Simulation summary

cubic PbZrO3 was studied in TASK, where its computed smallest direct gap equals 3.839 eV. TaNbIn2Se4 (P-6m2) (under 1.5 GPa pressure) was studied in DFT (PBEsol), where its density of states within about 0.4 eV of the Fermi level equals 0.366 states/eV per atom. Tl2ClI (P4/mmm) was studied in MACE-MPA-0 (machine-learned potential), where its shear modulus (Hill average) equals 6.44 GPa, its Young's modulus (Hill average) equals 16.90 GPa, its elastic constant C11 equals 23.38 GPa, its elastic constant C12 equals 16.07 GPa, its elastic constant C13 equals 5.26 GPa and its elastic constant C33 equals 34.06 GPa. LiWO2 (R-3m) was studied in DFT (PBEsol), where its density of states at the Fermi level equals 0.208 states/eV per atom and its mean Fermi velocity equals 8.222 10⁵ m/s. CdMg3SSe3 (R3m) was studied in DFT (PBEsol), where its static dielectric constant equals 7.8. Within PBE0@PBE, Rb2SrPbBr6 (P2_1/c) (uniaxial strain ∥ [100]: -3.6%) is found to have a computed smallest direct gap of 3.990 eV. TiCu (R-3m) was studied in DFT (PBE), where its formation energy equals 0.11 eV/atom. When TiCu (P4/nmm) is measured, the formation enthalpy is -22.2 kJ/mol (powder, calorimetry). Fe3O4 (Fd-3m) (+1.6% biaxial strain in the (110) plane, other dimensions held) was studied in DFT (PBEsol) (remark: not the ground state), where its mean distance to the nearest neighbour equals 1.936 Å, its shortest distance from O to its first shell of neighbours equals 1.930 Å and its longest distance from O to its first shell of neighbours equals 1.949 Å. Sn4ZrSe10 (P-3m1) was studied in LAK (remark: doubtful: it includes the strain energy of another functional's geometry), where its formation energy equals -0.54 eV/atom. Within DFT-LDA, MgPbBi2 (P4/mmm) (-2.4% biaxial strain in the (001) plane) is found to have a density of states within about 0.2 eV of the Fermi level of 0.505 states/eV per atom, a mean Fermi velocity of 9.849 10⁵ m/s and a mean in-plane stress, positive in tension of -1.445 GPa. ZrTiO4 (I-4m2) (-2% biaxial strain in the (001) plane) was studied in DFT (PBE) (remark: without LO-TO splitting), where its highest zone-center phonon equals 682 cm-1. In experiments on unstrained ZrTiO4 (alloy, Pbcn), the highest zone-centre phonon is 799 cm⁻¹ (Raman spectroscopy). Y11Fe4In9 (Cmmm) was studied in DFT (PBE), where its formation energy equals -0.36 eV/atom. Within DFT (PBEsol), Ga7AlP8 (P-4m2) is found to have a hole mass (harmonic mean over directions) of 0.225 m_e. GaAlP2 (Pmc2_1) was studied in r2SCAN meta-GGA, where its hole mass (harmonic mean over directions) equals 0.367 m_e. AgCuSn2 (P3m1) (constrained to the AgCuAl2 lattice) was studied in PBE+D3, where its density of states within about 0.2 eV of the Fermi level equals 0.352 states/eV per atom and its mean Fermi velocity equals 9.856 10⁵ m/s. SrCaGaTaO6 (I-4) (+3.6% biaxial strain in the (001) plane) was studied in DFT (PBEsol), where its volume equals 12.4 Å³/atom. Within DFT (PBEsol), Ba2TiSnO6 (Fm-3m) is found to have an electron effective mass of 0.47 m_e. Within PBE+D3, SnSi5C6 (P3m1) (+1.5% biaxial strain parallel to (0001)) is found to have a hole mass (harmonic mean over directions) of 0.629 m_e. BaSrZr2O6 (Cmcm) was studied in DFT (PBE), where its volume equals 14.7 Å³/atom. RuCo2PtSi8 (P4/mmm) was studied in DFT (PBEsol) (remark: doubtful: it includes the strain energy of another functional's geometry), where its formation energy equals -0.51 eV/atom. Within rSCAN, SrMnO3 (Pm-3m) (under 4.5 GPa pressure) is found to have a volume of 10.8 Å³/atom. When SrMnO3 (P63/mmc) at ambient pressure is measured, the volume is 11.64 Å³/atom (diffraction). V2TaNbS8 (C2/m) was studied in DFT-LDA, where its volume equals 16.9 Å³/atom. In8P3As2Sb3 (Pm) was studied in SevenNet-0 (machine-learned potential), where its lowest optical phonon at the zone centre (negative if imaginary) equals 37.81 cm⁻¹. Within rev-vdW-DF2, WMoO6 (P2_1/m) (uniaxial strain ∥ [001]: -2%) is found to have an electron effective mass of 0.53 m_e.